Mo2IrCu (space group Pmm2) by r2SCAN -> unit-cell edge length a 2.720 Å, b 4.371 Å, lattice parameter c 4.782 Å, mass density 13.07 g/cc, mean distance to the closest neighbouring atom 2.685 Å
fcc Pd, at 6 GPa by PBEsol -> unit-cell edge length a 3.840 Å, mass density 12.49 g/cc, mean distance to the closest neighbouring atom 2.715 Å, shortest bond length from Pd to its first coordination sphere 2.715 Å, distance from Pd to its farthest first-shell neighbor 2.715 Å, volumetric strain -2.693 % [lab value: Pd (cubic, Fm-3m) at ambient pressure: density = 12.02 g/cm³ (293 K); Pd (fcc, Fm-3m) at ambient pressure: a = 3.89 Å]
IrO<sub>2</sub> (space group P4<sub>2</sub>/mnm), +1.2% biaxial strain in the (001) plane by PBEsol -> unit-cell edge length a 4.525 Å, lattice parameter c 3.129 Å, mass density 11.62 g/cc, mean distance to the closest neighbouring atom 1.968 Å, shortest bond length from Ir to its first coordination sphere 1.968 Å, distance from Ir to its farthest first-shell neighbor 1.991 Å [lab value: unstrained IrO2 (rutile, P42/mnm): a = 4.49, c = 3.14 Å; unstrained IrO2 (tetragonal, P42/mnm): density = 11.66 g/cm³]
TiP (space group P6<sub>3</sub>/mmc) by r2SCAN -> unit-cell edge length a 3.497 Å, lattice parameter c 11.69 Å, mass density 4.233 g/cc, mean distance to the closest neighbouring atom 2.464 Å [lab value: a = 3.499, c = 11.703 Å (TiP type, hexagonal), density = 4.269 g/cm³ (X-ray)]
rutile GeO<sub>2</sub> (space group P4<sub>2</sub>/mnm), at 6 GPa by PBEsol -> unit-cell edge length a 4.384 Å, lattice parameter c 2.874 Å, mass density 6.291 g/cc, mean distance to the closest neighbouring atom 1.876 Å, shortest bond length from Ge to its first coordination sphere 1.876 Å, distance from Ge to its farthest first-shell neighbor 1.894 Å [lab value: GeO2 (rutile, P42/mnm) at ambient pressure: density = 6.2777 g/cm³ (298 K, X-ray density); GeO2 (tetragonal, P42/mnm) at ambient pressure: a = 4.396, c = 2.863 Å]
galena (PbS) (space group Fm-3m), at 3 GPa by PBEsol -> unit-cell edge length a 5.807 Å, mass density 8.115 g/cc, mean distance to the closest neighbouring atom 2.904 Å, shortest bond length from S to its first coordination sphere 2.904 Å, distance from S to its farthest first-shell neighbor 2.904 Å, volumetric strain -4.537 % [lab value: PbS (Fm-3m) at ambient pressure: a = 5.94 Å (295 K, synchrotron X-ray powder diffraction); PbS (cubic, Fm-3m) at ambient pressure: density = 7.5973 g/cm³]
zincblende GaP (space group F-43m) by PBEsol -> unit-cell edge length a 5.439 Å, mass density 4.157 g/cc, mean distance to the closest neighbouring atom 2.355 Å, shortest bond length from Ga to its first coordination sphere 2.355 Å, distance from Ga to its farthest first-shell neighbor 2.355 Å [lab value: a = 5.451 Å (zincblende, 298 K), density = 4138 kg/m³ (zincblende, 298 K)]
rock-salt ScAs (space group Fm-3m), at 2 GPa by PBEsol -> unit-cell edge length a 5.374 Å, mass density 5.132 g/cc, mean distance to the closest neighbouring atom 2.687 Å, shortest bond length from Sc to its first coordination sphere 2.687 Å, distance from Sc to its farthest first-shell neighbor 2.687 Å, volumetric strain -2.041 % [lab value: ScAs (NaCl type, Fm-3m) at ambient pressure: a = 5.487 Å]
rocksalt RbH by PBEsol -> unit-cell edge length a 5.927 Å, mass density 2.759 g/cc, mean distance to the closest neighbouring atom 2.963 Å [lab value: a = 6.037 Å (rock salt, X-ray diffraction), density = 2.59 g/cm³ (298 K)]
AlB2-type ZrB<sub>2</sub> (space group P6/mmm) by PBEsol -> unit-cell edge length a 3.156 Å, lattice parameter c 3.508 Å, mass density 6.191 g/cc, mean distance to the closest neighbouring atom 2.058 Å, shortest bond length from B to its first coordination sphere 1.822 Å, distance from B to its farthest first-shell neighbor 1.822 Å [lab value: a = 3.17, c = 3.532 Å (polycrystal, X-ray diffraction), density = 6.09 g/cm³ (X-ray density)]
A15 Ta<sub>3</sub>Sb by PBEsol -> unit-cell edge length a 5.242 Å, mass density 15.32 g/cc, mean distance to the closest neighbouring atom 2.698 Å [lab value: a = 5.274 Å (295 K, powder XRD)]
antifluorite Mg<sub>2</sub>Ge by PBEsol -> unit-cell edge length a 6.363 Å, mass density 3.127 g/cc, mean distance to the closest neighbouring atom 2.755 Å, shortest bond length from Mg to its first coordination sphere 2.755 Å, distance from Mg to its farthest first-shell neighbor 2.755 Å [lab value: a = 6.385 Å, density = 3.08 g/cm³ (antifluorite)]
B6P (space group R-3m), -1.2% biaxial strain in the (0001) plane by PBEsol -> unit-cell edge length a 5.898 Å, lattice parameter c 11.84 Å, mass density 2.677 g/cc, mean distance to the closest neighbouring atom 1.749 Å, shortest bond length from B to its first coordination sphere 1.725 Å, distance from B to its farthest first-shell neighbor 1.886 Å [lab value: unstrained B6P (rhombohedral, R-3m): a = 5.992, c = 11.861 Å (ceramic, hexagonal setting, powder X-ray diffraction); unstrained B6P (boron carbide type, R-3m): density = 2.599 g/cm³ (300 K, pycnometric)]
rocksalt MgSe by PBEsol -> unit-cell edge length a 5.448 Å, mass density 4.243 g/cc, mean distance to the closest neighbouring atom 2.724 Å, mean separation ⟨d⟩ between magnesium and its 6 closest neighbors 2.724 Å [lab value: a = 5.451 Å (NaCl type), density = 4.21 g/cm³ (rock salt)]
2H-SnS<sub>2</sub>, at 3 GPa by PBE+D3(BJ) -> unit-cell edge length a 3.632 Å, lattice parameter c 5.467 Å, mass density 4.859 g/cc, mean distance to the closest neighbouring atom 2.564 Å, shortest bond length from Sn to its first coordination sphere 2.564 Å, distance from Sn to its farthest first-shell neighbor 2.564 Å [lab value: SnS2 (CdI2 type, P-3m1) at ambient pressure: a = 3.65, c = 5.89 Å; SnS2 (hexagonal, P-3m1) at ambient pressure: density = 4.5 g/cm³]
Ti<sub>2</sub>NbRu<sub>3</sub> (space group P4/mmm) by PBEsol -> unit-cell edge length a 3.060 Å, lattice parameter c 9.327 Å, mass density 9.355 g/cc, mean distance to the closest neighbouring atom 2.646 Å
rutile OsO<sub>2</sub>, at 10 GPa by PBEsol -> unit-cell edge length a 4.397 Å, lattice parameter c 3.165 Å, mass density 12.06 g/cc, mean distance to the closest neighbouring atom 1.923 Å, shortest bond length from Os to its first coordination sphere 1.923 Å, distance from Os to its farthest first-shell neighbor 1.978 Å [lab value: OsO2 (P42/mnm) at ambient pressure: density = 11.37 g/cm³ (294.55 K, brown form); OsO2 (tetragonal, P42/mnm) at ambient pressure: a = 4.51, c = 3.19 Å]
B1 ScS, +1% biaxial strain in the (111) plane by PBEsol -> unit-cell edge length a 5.163 Å, mass density 3.717 g/cc, mean distance to the closest neighbouring atom 2.582 Å, shortest bond length from S to its first coordination sphere 2.582 Å, distance from S to its farthest first-shell neighbor 2.582 Å, out-of-plane strain ε<sub>⊥</sub> for the (111) orientation -1.025 % [lab value: unstrained ScS (Fm-3m): density = 3.59 g/cm³ (pycnometry); unstrained ScS (NaCl type, Fm-3m): a = 5.19 Å (298 K)]
NaCl-type YSe by PBEsol -> unit-cell edge length a 5.691 Å, mass density 6.051 g/cc, mean distance to the closest neighbouring atom 2.845 Å [lab value: a = 5.711 Å]
SrHgO2 (space group R-3m), +1.5% biaxial strain in the (0001) plane by r2SCAN -> unit-cell edge length a 3.898 Å, lattice parameter c 19.03 Å, mass density 6.372 g/cc, mean distance to the closest neighbouring atom 2.124 Å, shortest bond length from Sr to its first coordination sphere 2.544 Å, distance from Sr to its farthest first-shell neighbor 2.544 Å
hcp La (space group P63/mmc) by PBEsol -> unit-cell edge length a 3.658 Å, lattice parameter c 5.950 Å, mass density 6.689 g/cc, mean distance to the closest neighbouring atom 3.649 Å [lab value: La (α, P63/mmc): density = 6.17 g/cm³ (300 K)]
GaBP2 (space group P3m1), +2% biaxial strain in the (0001) plane by PBEsol -> unit-cell edge length a 3.557 Å, lattice parameter c 5.876 Å, mass density 3.675 g/cc, mean distance to the closest neighbouring atom 2.090 Å, shortest bond length from P to its first coordination sphere 1.976 Å, distance from P to its farthest first-shell neighbor 2.338 Å
matlockite (PbFCl) (space group P4/nmm) by PBEsol -> unit-cell edge length a 4.063 Å, lattice parameter c 7.185 Å, mass density 7.325 g/cc, mean distance to the closest neighbouring atom 2.699 Å [lab value: a = 4.11, c = 7.233 Å (matlockite), density = 7.05 g/cm³ (tetragonal, 298 K)]
HfSiC<sub>2</sub> (space group R3m), -1.2% biaxial strain in the (0001) plane by r2SCAN -> unit-cell edge length a 3.260 Å, lattice parameter c 16.78 Å, mass density 7.442 g/cc, mean distance to the closest neighbouring atom 1.958 Å, shortest bond length from Hf to its first coordination sphere 2.087 Å, distance from Hf to its farthest first-shell neighbor 2.219 Å
alpha-Zr<sub>2</sub>N<sub>2</sub>S, -1% biaxial strain in the (0001) plane by PBEsol -> unit-cell edge length a 3.557 Å, lattice parameter c 6.422 Å, mass density 5.723 g/cc, mean distance to the closest neighbouring atom 2.241 Å, shortest bond length from N to its first coordination sphere 2.104 Å, distance from N to its farthest first-shell neighbor 2.186 Å [lab value: unstrained Zr2N2S (P-3m1): a = 3.605, c = 6.412 Å (diffraction)]
wurtzite ZnO by PBEsol -> unit-cell edge length a 3.237 Å, lattice parameter c 5.225 Å, mass density 5.698 g/cc, mean distance to the closest neighbouring atom 1.973 Å, shortest bond length from Zn to its first coordination sphere 1.973 Å, distance from Zn to its farthest first-shell neighbor 1.980 Å [lab value: a = 3.252, c = 5.203 Å, density = 5.68 g/cm³ (zincite, specific gravity)]
MgHg (space group Pm-3m) by PBEsol -> unit-cell edge length a 3.437 Å, mass density 9.196 g/cc, mean distance to the closest neighbouring atom 2.977 Å [lab value: a = 3.449 Å (CsCl type)]
C15 Au<sub>2</sub>Pb by r2SCAN -> unit-cell edge length a 8.051 Å, mass density 15.30 g/cc, mean distance to the closest neighbouring atom 3.010 Å, mean separation ⟨d⟩ between lead and its 16 closest neighbors 3.375 Å [lab value: a = 7.911 Å (cubic Laves, 298 K, powder X-ray diffraction)]
zinc-blende CdSe (space group F-43m) by PBEsol -> unit-cell edge length a 6.082 Å, mass density 5.651 g/cc, mean distance to the closest neighbouring atom 2.634 Å, shortest bond length from Se to its first coordination sphere 2.634 Å, distance from Se to its farthest first-shell neighbor 2.634 Å [lab value: a = 6.052 Å (cubic), density = 5.74 g/cm³ (zincblende, 300 K)]
rock-salt ScP (space group Fm-3m), at 16 GPa by PBEsol -> unit-cell edge length a 5.040 Å, mass density 3.939 g/cc, mean distance to the closest neighbouring atom 2.520 Å, shortest bond length from P to its first coordination sphere 2.520 Å, distance from P to its farthest first-shell neighbor 2.520 Å, volumetric strain -11.51 % [lab value: ScP (NaCl type, Fm-3m) at ambient pressure: a = 5.312 Å, density = 3.365 g/cm³ (powder, x-ray density)]
ordered Si<sub>0.5</sub>Ge<sub>0.5</sub> (space group P-3m1), +1% biaxial strain in the (0001) plane by r2SCAN -> unit-cell edge length a 3.946 Å, lattice parameter c 6.442 Å, mass density 3.850 g/cc, mean distance to the closest neighbouring atom 2.407 Å, shortest bond length from Si to its first coordination sphere 2.397 Å, distance from Si to its farthest first-shell neighbor 2.417 Å
B<sub>2</sub>NP (space group P3m1) by r2SCAN -> unit-cell edge length a 2.890 Å, lattice parameter c 4.857 Å, mass density 3.147 g/cc, mean distance to the closest neighbouring atom 1.697 Å, shortest bond length from N to its first coordination sphere 1.601 Å, distance from N to its farthest first-shell neighbor 1.741 Å